First-principles data

formula, space group, method, remark, result, expt.
VSi15(CN2)8N16, P1, DFT-r2SCAN, the magnetic order is undecided, maximum on-site magnetic moment 0.75 μ_B; magnetization 0.02 T; E(lowest non-FM order) − E(FM) 0.0 meV per magnetic atom, -
CoTeO3, Pnma, DFT-HSE06, -, maximum on-site magnetic moment 2.63 μ_B; magnetization 0.00 T; E(lowest non-FM order) − E(FM) -10 meV per magnetic atom, -
β-VTeO4, P21/c, r2SCAN+U, the magnetic order is undecided, maximum on-site magnetic moment 0.70 μ_B; magnetization 0.14 T; E(lowest non-FM order) − E(FM) 0.0 meV per magnetic atom, -
Mn9Co8Al18As (manganese cobalt aluminum arsenide), C2/m, DFT-r2SCAN, -, maximum on-site magnetic moment 3.16 μ_B; magnetization 0.58 T; modulus of the electron spin polarization P(EF) 20 %; E(lowest non-FM order) − E(FM) 22 meV per magnetic atom, -
Ca2FeNi16 intermetallic, R3m, DFT-r2SCAN, -, maximum on-site magnetic moment 3.15 μ_B; magnetization 0.62 T; modulus of the electron spin polarization P(EF) 68 %; E(lowest non-FM order) − E(FM) 22 meV per magnetic atom, -
L12 Fe3Al, Pm-3m, DFT-r2SCAN, -, maximum on-site magnetic moment 2.58 μ_B; magnetization 1.74 T; modulus of the electron spin polarization P(EF) 47 %; E(lowest non-FM order) − E(FM) 136 meV per magnetic atom, "Fe3Al (D03, Fm-3m): ordered moment 2.14 μB (for Fe, the other Fe site, not Fe1); Fe3Al (Fm-3m): saturation magnetisation 1.1 T (293 K)"
A15 V3Pt, Pm-3n, DFT-r2SCAN, -, maximum on-site magnetic moment 0.71 μ_B; magnetization 0.00 T; modulus of the electron spin polarization P(EF) 0.00 %; E(lowest non-FM order) − E(FM) -19 meV per magnetic atom, -
LiFeCl4 (lithium iron chloride), P2_1/c, r2SCAN+U+rVV10, -, maximum on-site magnetic moment 3.89 μ_B; magnetization 0.00 T; E(lowest non-FM order) − E(FM) -4 meV per magnetic atom, -
LaCu7O12 (lanthanum copper oxide), Im-3, r2SCAN+U, -, maximum on-site magnetic moment 0.84 μ_B; magnetization 0.00 T; E(lowest non-FM order) − E(FM) -217 meV per magnetic atom, -
Cd4MnTe5 (cadmium manganese telluride), I-4, DFT-r2SCAN, -, maximum on-site magnetic moment 4.40 μ_B; magnetization 0.00 T; E(lowest non-FM order) − E(FM) -5 meV per magnetic atom, -
GdNiO2 (gadolinium nickel oxide), C2/m, r2SCAN+U, -, maximum on-site magnetic moment 6.85 μ_B; magnetization 0.00 T; E(lowest non-FM order) − E(FM) -7 meV per magnetic atom, -
CrVMoO7 (chromium vanadium molybdenum oxide), P-1, r2SCAN+U, -, maximum on-site magnetic moment 2.34 μ_B; magnetization 0.00 T; E(lowest non-FM order) − E(FM) -5 meV per magnetic atom, -
MgMnO3, R-3, r2SCAN+U+rVV10, -, maximum on-site magnetic moment 2.62 μ_B; magnetization 0.73 T; E(lowest non-FM order) − E(FM) 2 meV per magnetic atom, "ordered moment 2.527 μB (for Mn, 3 K, powder neutron diffraction)"
MoO(SO4), P4/n, DFT-HSE06, the magnetic order is undecided, maximum on-site magnetic moment 1.06 μ_B; magnetization 0.00 T; E(lowest non-FM order) − E(FM) -3 meV per magnetic atom, -
HfTa3C2 (hafnium tantalum carbide), P3m1, DFT-r2SCAN, the magnetic order is undecided, maximum on-site magnetic moment 0.04 μ_B; magnetization 0.04 T; modulus of the electron spin polarization P(EF) 13 %, -
MnN (manganese nitride), F-43m, DFT-r2SCAN, -, maximum on-site magnetic moment 2.85 μ_B; magnetization 0.00 T; modulus of the electron spin polarization P(EF) 0.00 %; E(lowest non-FM order) − E(FM) -152 meV per magnetic atom, "MnN (θ, tetragonally distorted rocksalt, I4/mmm): ordered moment 3.3 μB (for Mn, 298 K, neutron powder diffraction)"
CuZr7O16 (copper zirconium oxide), P1, DFT-r2SCAN, -, maximum on-site magnetic moment 1.00 μ_B; magnetization 0.00 T; E(lowest non-FM order) − E(FM) -2 meV per magnetic atom, -
Ba9Ca17PdO27, P3m1, r2SCAN0, the magnetic order is undecided, maximum on-site magnetic moment 1.37 μ_B; magnetization 0.03 T, -
NbZn3, I4/mmm, DFT-r2SCAN, -, maximum on-site magnetic moment 0.38 μ_B; magnetization 0.00 T; modulus of the electron spin polarization P(EF) 0.00 %; E(lowest non-FM order) − E(FM) -8.7 meV per magnetic atom, -
Zr3TeCl7, P3m1, r2SCAN+rVV10, -, maximum on-site magnetic moment 0.49 μ_B; magnetization 0.00 T; E(lowest non-FM order) − E(FM) -1 meV per magnetic atom, -
MgIr2O6 (magnesium iridium oxide), P4_2/mnm, DFT-r2SCAN, -, maximum on-site magnetic moment 0.38 μ_B; magnetization 0.00 T; modulus of the electron spin polarization P(EF) 0.00 %; E(lowest non-FM order) − E(FM) -11 meV per magnetic atom, -
Rb2VO3 (rubidium vanadium oxide), Cmce, r2SCAN+rVV10, -, maximum on-site magnetic moment 0.59 μ_B; magnetization 0.00 T; E(lowest non-FM order) − E(FM) -30 meV per magnetic atom, -
Nd5Ge3C, C2/m, DFT-r2SCAN, 4f moments left out; the magnetic order is undecided, maximum on-site magnetic moment 0.06 μ_B; magnetization 0.02 T; modulus of the electron spin polarization P(EF) 5 %, -
Gd3Y3Fe23, R3m, DFT-r2SCAN, -, maximum on-site magnetic moment 7.48 μ_B; magnetization 0.83 T; modulus of the electron spin polarization P(EF) 13 %; E(lowest non-FM order) − E(FM) -63 meV per magnetic atom, "Gd3Y3Fe23 (Th6Mn23 type, Fm-3m): saturation moment per atom 0.876 μB (powder, 4.2 K, Faraday magnetometry)"
NbNi, R-3m, r2SCAN+rVV10, the magnetic order is undecided, maximum on-site magnetic moment 0.55 μ_B; magnetization 0.10 T; modulus of the electron spin polarization P(EF) 7 %; E(lowest non-FM order) − E(FM) 0.0 meV per magnetic atom, -
Ti4NiBi2 intermetallic, I4/mcm, DFT-r2SCAN, -, maximum on-site magnetic moment 0.47 μ_B; magnetization 0.00 T; modulus of the electron spin polarization P(EF) 0.00 %; E(lowest non-FM order) − E(FM) -18 meV per magnetic atom, -
Gd2Zr2N3 (gadolinium zirconium nitride), C2/m, DFT-r2SCAN, -, maximum on-site magnetic moment 6.96 μ_B; magnetization 0.00 T; modulus of the electron spin polarization P(EF) 0.00 %; E(lowest non-FM order) − E(FM) -32 meV per magnetic atom, -
Co2ZrAl intermetallic, Fm-3m, DFT-r2SCAN, -, maximum on-site magnetic moment 1.26 μ_B; magnetization 0.00 T; modulus of the electron spin polarization P(EF) 0.00 %; E(lowest non-FM order) − E(FM) -52 meV per magnetic atom, saturation moment per atom 0.15 μB (L2_1)
Ca8NbMo15O32, C2/m, r2SCAN+U, -, maximum on-site magnetic moment 1.77 μ_B; magnetization 0.11 T, -
CrZr23N12 (chromium zirconium nitride), Pmm2, DFT-r2SCAN, -, maximum on-site magnetic moment 2.61 μ_B; magnetization 0.00 T; modulus of the electron spin polarization P(EF) 0.00 %, -
Sc6FeAs2 (scandium iron arsenide), P-62m, DFT-r2SCAN, -, maximum on-site magnetic moment 2.25 μ_B; magnetization 0.04 T; modulus of the electron spin polarization P(EF) 38 %; E(lowest non-FM order) − E(FM) 9 meV per magnetic atom, -
Ca3La2Ag3TiF18, P1, DFT-r2SCAN, the magnetic order is undecided, maximum on-site magnetic moment 0.76 μ_B; magnetization 0.03 T; E(lowest non-FM order) − E(FM) 0.0 meV per magnetic atom, -